We ran GGA-PBEsol on Cu (copper) (Fm-3m, #225) and found that its volume is 11.3 Å³ per atom. Experiment gives Cu (Fm-3m) a volume of 11.81 Å³/atom (diffraction).
We ran PET-MAD-S 1.6 (machine-learned potential) on AlBP2 (R3m, #160) (+1.6% uniaxial deformation along [0001]) and found that its volume is 16.1 Å³ per atom.
We ran GGA-PBEsol on zinc blende cadmium telluride (F-43m, #216) (+1% equibiaxial strain in (001)) and found that its volume is 34.4 Å³ per atom. Experimentally, unstrained CdTe (F-43m) has a volume of 34.01 Å³/atom (diffraction).
We ran DFT-LDA on graphite (carbon) (P6_3/mmc, #194) (P = 4 GPa) and found that its volume is 7.9 Å³ per atom. Measurements on C (P63/mmc) at ambient pressure find a volume of 8.82 Å³/atom (diffraction).
We ran PW91 on Pt (platinum) (Fm-3m, #225) and found that its volume is 15.6 Å³ per atom. In experiments on it, the volume is 15.08 Å³/atom (diffraction).
When cubic boron nitride is calculated with PBE+D3(BJ), the volume is 5.9 Å³ per atom. Experiment gives it a volume of 5.91 Å³/atom (diffraction).
When WC-type molybdenum monocarbide is calculated with CHGNet 0.3.0 (machine-learned potential), the volume is 10.5 Å³ per atom.
We ran PET-OMAD-S (machine-learned potential) on AlAs3In2 (Imm2, #44) and found that its volume is 26.3 Å³ per atom.